sodium copper oxide NaCu2O4 (P2/c); DFT (r2SCAN); shear modulus: 32 GPa; Young's modulus (Y): 82 GPa
chrysoberyl (BeAl2O4); hybrid DFT (HSE06); atomic volume: 8.1 A^3/atom; vs experiment: volume 8.14 Å³/atom (diffraction)
InRh12Sb10Se13 (P1); r2SCAN+rVV10; ρ_calc: 8.41 g/cm³; energy above the convex hull of competing phases: 26 meV per atom; cohesive energy (E_coh): 4.38 eV atom⁻¹; total DOS at the Fermi energy: 0.18 per eV per atom
Ca4Ir7Ge6 (Im-3m); DFT (r2SCAN); atomic volume: 17.1 A^3/atom
Nb4C3 (Pm-3m); DFT (r2SCAN); net spin moment: 0.00 μ_B/atom
Pd2Sc2Se3 (R-3m); DFT (r2SCAN); E_form: -1.21 eV atom⁻¹
lutetium yttrium nitride Lu2YN3 (P-3m1); DFT (r2SCAN); ρ_calc: 9.69 g/cm³; energy above the convex hull of competing phases: 8 meV per atom; cohesive energy (E_coh): 6.55 eV atom⁻¹
BeSiP2 (I-42d); hybrid DFT (HSE06); E_form: -0.46 eV atom⁻¹
Th3SiC (Cmcm); DFT (r2SCAN); calculated bandgap: 0.00 eV
BaHgSe2 (Pca21); r2SCANh; E_form: -1.38 eV atom⁻¹
WMn4Pb4 intermetallic (C2/m); r2SCAN, with faces that a learned potential relaxed and DFT didn't; E_f (5 nm NP, from slabs relaxed by MLIP, not DFT): 0.374 eV atom⁻¹
copper cadmium gallium sulfide CuCdGaS3 (I-42d); hybrid DFT (HSE06); calculated bandgap: 1.85 eV